Calculated properties

Crystal	Space group	System	Theory	Remark	Result	experiment
Zn2Pb3STe4	Cm	-	r²SCAN	doubtful: two programs disagree under PBEsol	lattice constant a 14.25 Å; β of the conventional cell 120.3 °	-
CdCs2GeCl6	Fm-3m	-	HSE06	-	lattice constant a 10.61 Å; density 3.693 g/cm³; mean distance to the nearest neighbour 2.870 Å	-
SrPdCuGe2	I-4m2	at 8 GPa	r²SCAN	-	lattice constant a 4.219 Å; lattice constant c 9.978 Å; density 7.533 g/cm³; mean distance to the nearest neighbour 2.609 Å; shortest distance from Cu to its first shell of neighbours 2.453 Å; longest distance from Cu to its first shell of neighbours 2.453 Å	-
AgAsS	Pnma	-	PBEsol	-	lattice constant a 11.86 Å; lattice constant b 3.885 Å; lattice constant c 5.913 Å; density 5.239 g/cm³; mean distance to the nearest neighbour 2.324 Å	-
VF4	P21/c	-	r2SCAN+rVV10	-	lattice constant a 5.207 Å; lattice constant b 4.909 Å; lattice constant c 5.315 Å; density 3.515 g/cm³; mean distance to the nearest neighbour 1.806 Å; β of the conventional cell 118.0 °	density = 3.15 g/cm³ (293 K, pyknometry)
Pb5C4Ge	I-4m2	ε_biax = -0.5% in the (001) plane	r²SCAN	-	lattice constant a 3.825 Å; lattice constant c 28.79 Å; density 9.121 g/cm³; mean distance to the nearest neighbour 2.356 Å; shortest distance from C to its first shell of neighbours 2.312 Å; longest distance from C to its first shell of neighbours 2.336 Å	-
SnTlScBr6	P312	under uniaxial strain of +1.5% in the [1-100] direction	r²SCAN	-	lattice constant a 7.422 Å; lattice constant c 6.951 Å; density 4.299 g/cm³; mean distance to the nearest neighbour 2.771 Å; shortest distance from Sc to its first shell of neighbours 2.662 Å; longest distance from Sc to its first shell of neighbours 2.670 Å	-
Rb2PtS2	Immm	-	r²SCAN	-	lattice constant a 3.651 Å; lattice constant b 7.329 Å; lattice constant c 9.886 Å; density 5.401 g/cm³; mean distance to the nearest neighbour 2.784 Å	a = 3.64, b = 7.33, c = 9.87 Å (diffraction, on the paper's own axes)